Computed values

LDA run on polar orthorhombic (Pca21) Hf0.5Zr0.5O2 with Ca on 6.25% of the cation sites and compensating vacancies on 3.12% of the O sites, (111) thin film under 0% epitaxial strain, equal biaxial, one Hf15Zr15Ca2O62 SQS supercell, single-domain, Cartesian 1 along the longest lattice vector of the polar cell, 3 along +P with fluorite as the zero of polarization (remark: not checked against measurements) finished: piezoelectric constant e33 = -1.24 C/m², piezoelectric constant e31 = -0.39 C/m², piezoelectric constant e32 = -1.44 C/m², piezoelectric constant e15 = -0.03 C/m², piezoelectric constant e24 = 0.69 C/m²
BEEF-vdW on rev-vdW-DF2 geometries run on Al2O3(0001) (α phase, clean surface), ordered monolayer of the alcohol C10H5F17O (R-OH → RO* + H*, R = 1H,1H,2H,2H-perfluorodecyl, H* on a surface anion) (remark: not checked against measurements; a small difference, which magnifies errors) finished: reaction energy per added molecule (on going from 2.56 to 3.41 per nm², negative if favourable) = -2.2 eV
r²SCAN with half a core hole run on amorphous In-Ga-Zn oxide (In:Ga:Zn = 10:1:1), O atom (of a hydroxyl; neighbours Zn at 2.13 Å (which has 5 O), In at 2.20 Å (6 O), In at 2.28 Å (5 O); H at 1.003 Å; 1.0 Å from the defect) at interstitial H (charge +1; as a hydroxyl; nearest metals Zn at 2.4 Å, In at 2.6 Å, Ga at 2.6 Å, In at 2.7 Å and In at 2.8 Å), 1 eV broadening, energy scale calibrated to ZnO's measured peak (remark: such values missed their lab check; a learned potential made the glass) finished: onset of the O K-edge absorption (where the cross-section reaches 0.25 Mb) = 533.26 eV, centroid of the O K-edge absorption (over 528 to 548 eV) = 539.93 eV, peak energy of the O K-edge absorption (1st of 3 peaks) = 535.3 eV, peak energy of the O K-edge absorption (2nd of 3 peaks) = 539.9 eV, peak energy of the O K-edge absorption (3rd of 3 peaks) = 541.7 eV
HSE06 on r²SCAN geometries run on amorphous InGaZnO_x (In/Ga/Zn molar ratio 5/1/6), O atom (bonded to 2 In and 1 Ga at 1.86 to 2.22 Å), defect-free, melt-quenched sample 1 (remark: such values missed their lab check; a learned potential made the glass) finished: quadrupole coupling C_Q of ¹⁷O = 3.92 MHz
RPBE ΔSCF on r²SCAN+rVV10 geometries run on clean RuAl(110) surface, surface Ru atom (bonded to H, 6 Al and 4 Ru; level with the adsorbate-free surface's top heavy atom; one of 2 alike) beside intact adsorbed ZrCp(NMe2)3, coverage = 1.00/nm2 (remark: its lab check passed, but had no case like this; its calibration, in a metal, may not carry over) finished: core-level Ru 3d5/2 binding energy (from the Fermi level, calibrated to one measured line) = 278.56 eV
GGA-PBEsol run on titanium in P6_3/mmc, close-packed step edges (alternating A/B) on the (0001) face, stepped (01-16) face without reconstruction, monolayer steps, 7.5 Å terrace width, two alternating steps averaged, mean of the 7-coordinate Ti atoms counting bonds up to 3.41 Å finished: outward displacement from the bulk site (normal to the vicinal surface) = -0.20 Å, mean change in its bond lengths from the bulk = -2.8 %, centre of its occupied d states (relative to the Fermi level) = -0.99 eV
HSE06 run on bixbyite yttrium oxide, point defect Sn_Y, lowest-energy structure taken separately for each charge (remark: not checked against measurements) finished: lowest principal value of the elastic dipole (positive if it expands the crystal) (charge -1, Fermi level at the valence band top) = 7.1 eV, middle principal value of the elastic dipole (positive if it expands the crystal) (charge -1, Fermi level at the valence band top) = 7.1 eV, highest principal value of the elastic dipole (positive if it expands the crystal) (charge -1, Fermi level at the valence band top) = 8.0 eV
r²SCAN+rVV10 run on a 6-atom Ag cluster on bare TiN(100), lowest flat-lying form finished: shortest Ag-Ag distance within the cluster = 2.71 Å, shortest distance to a surface N atom = 2.66 Å, net Bader charge on the cluster = -0.83 e, net Hirshfeld spin moment on the cluster = 0.0 μB, adhesion energy against the free cluster frozen in this shape (positive if bound) = 5.16 eV
r²SCAN + spin-orbit coupling + Boltzmann transport with a constant mean free path run on SrCu in P6_3/mmc, cell and coordinates from the r²SCAN meta-GGA (remark: the same calculation in r2SCAN missed its lab check; without dispersion, so weakly bound layers or chains may lie too far apart) finished: ordinary weak-field Hall coefficient at 295 K (negative if electron-like) (field along a) = -4.49 ×10⁻¹⁰ m³/C, ordinary weak-field Hall coefficient at 295 K (negative if electron-like) (field along c) = 3.85 ×10⁻¹⁰ m³/C, ordinary weak-field Hall coefficient at 295 K (negative if electron-like) (averaged over directions) = -1.71 ×10⁻¹⁰ m³/C
r²SCAN+rVV10 run on amorphous SiO2 with 4.1 OH per nm², diethyl disulfide adsorbed, 1.45 nm² cell (remark: one patch of a glass that a learned potential made; the slab has a lower form) finished: change in the cell's dipole moment on adsorption (positive if its positive end points outward) = 0.05 e Å, zero-point correction to the adsorption energy = 0.03 eV, harmonic entropy of adsorption (250 °C, 1 bar) = -169 J/(mol K)
optB88-vdW//rev-vdW-DF2 run on the reaction Al(CH3)3I* → Al(CH3)3* + I* on Mo(111) (remark: the same calculation in rev-vdW-DF2 missed its lab check) finished: activation barrier from the adsorbed reactant = 0.20 eV
r²SCAN+rVV10 run on Pca2₁ HfO2 with 12.5% Ce on the cation sites, (111) thin film under +2% epitaxial strain, equal biaxial, one Hf28Ce4O64 SQS supercell, single-domain, Cartesian 1 along the longest lattice vector of the polar cell, 3 along +P with fluorite as the zero of polarization (remark: not checked against measurements) finished: piezoelectric constant e33 = -1.54 C/m², piezoelectric constant e31 = -2.46 C/m², piezoelectric constant e32 = -1.58 C/m², piezoelectric constant e15 = -0.39 C/m², piezoelectric constant e24 = 0.60 C/m²
r²SCAN run on ThCr2Si2-type BaRh2As2 in I4/mmm finished: lattice constant a = 4.056 Å, lattice constant c = 13.015 Å [observed: a = 4.056, c = 12.797 Å (tetragonal ThCr2Si2 type, 293 K, single crystal X-ray diffraction)]
a mean-field microkinetic model on optB88-vdW//rev-vdW-DF2 (worse than guessing on published processes) run on thermal Ir ALD (CpIr(COD) + H2) on Ir(211), doses: 10 Pa for 2 s then 100 Pa for 10 s, with 5 s purges, cod: 1,5-cyclooctadiene (remark: this model missed its lab check; every site acts as a step edge in the model; the model has no sink for the precursor's carbon, so any that stays limits growth) finished: lowest temperature of the ALD window (scanned from 50 to 400 °C) = 275 °C
LAK on r²SCAN geometries run on amorphous Ga2O3, O atom (bonded to 3 Ga at 1.84 to 2.03 Å) (the higher in coupling of 2 such), defect-free, quenched sample 1 (remark: such values missed their lab check; a learned potential made the glass) finished: quadrupole coupling C_Q of ¹⁷O = 6.15 MHz
optB88-vdW//rev-vdW-DF2 run on reaction Rh(CH2CHCH2)* → Rh* + CH2CHCH2* on Si-terminated MnP-type RhSi(011) (axes b < a < c) (remark: this method puts whole depositions too far uphill) finished: reaction energy (each species adsorbed separately) = 0.70 eV
optB88-vdW//rev-vdW-DF2 run on the reaction 1/2 [Cu(Me-amd)]2(g) + [AlCl3]2(g) + 5/2 H2(g) → CuAl2(s) + CH3CHNCH3(g) + HCN(g) + 6 HCl(g), Me-amd: N,N'-dimethylacetamidinate (remark: this method missed its lab check, putting depositions too far uphill) finished: electronic reaction energy = 8.75 eV, reaction free energy with each gas at 1 bar (200 °C) = 5.52 eV, reaction free energy with each gas at 1 bar (300 °C) = 4.90 eV, reaction free energy with each gas at 1 bar (400 °C) = 4.29 eV
r²SCAN+rVV10 run on atomic O adsorbed on GaN(10-10), with one F on each top Ga and one H on each top N, coverage 1.01 per nm² (remark: not checked against measurements; a bond of the surface opens) finished: adsorption energy (negative if bound) = -2.20 eV, adsorption energy (against half a free O2 molecule) = 0.63 eV
ωB97X-D3(BJ) run on gaseous AsH2(NEt2)⁻, doublet, anion of: (diethylamino)arsine (remark: the ion is at best metastable) finished: Hirshfeld charge on the As atom = -0.27 e, Hirshfeld charge on each lone H on the central As = -0.07 e, Hirshfeld charge on the diethylamido ligand = -0.60 e, Hirshfeld spin population on the As atom = 0.56, Hirshfeld spin population on each lone H on the central As = 0.02, Hirshfeld spin population on the diethylamido ligand = 0.40
RPBE run on Si substituting for Mo at the coincidence interface of tetragonal MoSi2(110) with TiN(001), 1.06 nm² per antisite atom, 6:12 surface unit cells, rotation angle 1.7°, misfit strains of 2.7% and -3.8% taken up by TiN (remark: the same calculation in r2SCAN missed its lab check; an idealized interface, with no sites tried inside the TiN) finished: Rice-Wang change in the work of separation per antisite atom (negative if embrittling) (antisite atom on the TiN fracture surface) = 0.35 eV
r²SCAN run on polar orthorhombic (Pca21) HfO2 with Mg on 3.12% of the cation sites and compensating vacancies on 1.56% of the O sites, (111) thin film under -1% epitaxial strain, equal biaxial, one Hf31MgO63 SQS supercell, single-domain, Cartesian 1 along the longest lattice vector of the polar cell, 3 along +P with fluorite as the zero of polarization (remark: not checked against measurements) finished: piezoelectric constant e33 = -1.26 C/m², piezoelectric constant e31 = -1.47 C/m², piezoelectric constant e32 = -1.40 C/m², piezoelectric constant e15 = -0.24 C/m², piezoelectric constant e24 = 0.62 C/m²
scalar-relativistic LDA run on free pair of neutral oxygen and krypton atoms, lowest state found, referenced to the free atoms (remark: not checked against measurements) finished: interaction energy (1 Å apart) = 40.57 eV, interaction energy (1.1 Å apart) = 22.64 eV, interaction energy (1.2 Å apart) = 12.29 eV, interaction energy (1.3 Å apart) = 6.369 eV, interaction energy (1.4 Å apart) = 3.039 eV, interaction energy (1.5 Å apart) = 1.232 eV
r²SCAN on r²SCAN+rVV10 geometries run on pristine copper (111) substrate, surface Cu atom (bonded to 9 Cu, and to C of the adsorbate; level with the adsorbate-free surface's top heavy atom) beside the adsorbed product of the step aniline → NHPh* + H* (aniline dissociates at a bond to H), coverage = 1.14/nm2 (remark: the product may have lower forms) finished: Bader charge of Cu (ground state) = 0.10 e, Bader charge of Cu (with the core hole, counting its charge) = 0.59 e
HSE06 run on m-zirconia, v_O-v_Zr pair, charge -3, spin 1/2, on the O site with 3 Zr at a mean 2.09 Å, about C1 symmetry, nucleus: Zr with 6 O at 2.04 to 2.26 Å, with the most spin (remark: hardly checked against measurements for such a metal; much of the isotropic part may be the PAW potential's error; the isotropic part is numerically unsure by about 3 MHz; the orbital term is left out, and may be large; the isotropic part lacks core polarization) finished: isotropic ⁹¹Zr hyperfine coupling a = -99.2 MHz
HSE06-D3(BJ)//r²SCAN+rVV10 run on Cl-terminated Si0.5Ge0.5(100)-(2×1) with one Cl per dimer atom, etch step (*Ge)SiCl3 → *GeCl + SiCl2(g) (SiCl2 leaving; once the site has reacted with 2 Cl2), at the Si that starts bonded to Cl at 2.07, Cl at 2.07, Cl at 2.08, Cl at 2.69 and Ge at 2.55 Å, whose 2.07 Å bond breaks, whose 2.55 Å bond breaks, 1.22 nm² cell (remark: not checked against measurements; includes the strain of a crowded layer; may include the relief of strain in an etched pit; one random arrangement of the alloy; other bonds change too) finished: reaction energy (to the adsorbed products, before desorption) = 0.94 eV
PBEsol + Boltzmann transport with a constant relaxation time run on Lu5Pb3 in P6_3/mcm, cell and coordinates from the r²SCAN meta-GGA (remark: the same calculation in r2SCAN missed its lab check on Hall coefficients for a constant mean free path) finished: ordinary weak-field Hall coefficient at 295 K (negative if electron-like) (field along a) = -22.3 ×10⁻¹⁰ m³/C, ordinary weak-field Hall coefficient at 295 K (negative if electron-like) (field along c) = -10.3 ×10⁻¹⁰ m³/C, ordinary weak-field Hall coefficient at 295 K (negative if electron-like) (averaged over directions) = -18.3 ×10⁻¹⁰ m³/C
LAK on r²SCAN geometries run on a-InGaZnO4 (low density, 4.75 g/cc), O atom (bonded to 1 In, 1 Ga and 1 Zn; 3.92 Å from the defect) (the higher in coupling of 2 such) at interstitial H (charge +1; as a hydroxyl; nearest metals Zn at 2.5 Å, Ga at 2.6 Å, Zn at 2.6 Å, In at 2.6 Å and In at 2.8 Å) (remark: such values missed their lab check; a learned potential made the glass) finished: quadrupole coupling C_Q of ¹⁷O = 3.81 MHz
LDA run on cubic zinc-blende AlN with 16.7% of the cations substituted by Mg and 16.7% by Si, zero external stress, random alloy modelled by one Al32Mg8Si8N48 SQS (remark: not checked against measurements) finished: energy relative to the wurtzite phase = 22.2 meV per formula unit
LDA run on wurtzite AlN co-doped with Zn (25% of cation sites) and V (12.5% of cation sites), zero external stress, random alloy modelled by one Al30Zn12V6N48 SQS (remark: not checked against measurements) finished: lattice constant a = 3.126 Å, lattice constant c = 5.004 Å
r²SCAN run on β-silicon nitride, Hf_Si-Mg_Si pair, charge 0, C1 symmetry, local vibrational mode: the 4th highest of 4, mostly of atoms other than the defect's Mg, in a phonon gap (remark: its lab check passed, but had no case like this; may lie within the host's longitudinal optical band) finished: harmonic wavenumber = 756 cm-1
r²SCAN+rVV10 run on a Ga dangling bond (backed by two As and one O) near the interface of Al2O3 on Ga-terminated GaAs(001), 0.5 Å into the GaAs from interface 2, the lower cation-terminated (001) face of GaAs against Al2O3, total charge 0, reaction: Ga• + H2 → Ga-H + H (remark: one path at one site in one model; the released atom ends up bonded, not free; not checked against measurements) finished: energy of the initial state relative to the neutral dangling bond alone and H2 in the gas = 0.16 eV, energy of the transition state relative to the neutral dangling bond alone and H2 in the gas = 0.76 eV, energy of the final state relative to the neutral dangling bond alone and H2 in the gas = 0.26 eV, reaction energy from separated reactants to separated products = 1.36 eV
RPBE//rev-vdW-DF2 run on Cl dissociation step SiCl2N(C(CH3)(NCH(CH3)2))(CH(CH3)2)(ad) → SiClN(C(CH3)(NCH(CH3)2))(CH(CH3)2)(ad) + Cl(ad) on the Co/Si-terminated CoSi2(110) slab (remark: not checked against measurements) finished: reaction energy (each species adsorbed separately) = -0.20 eV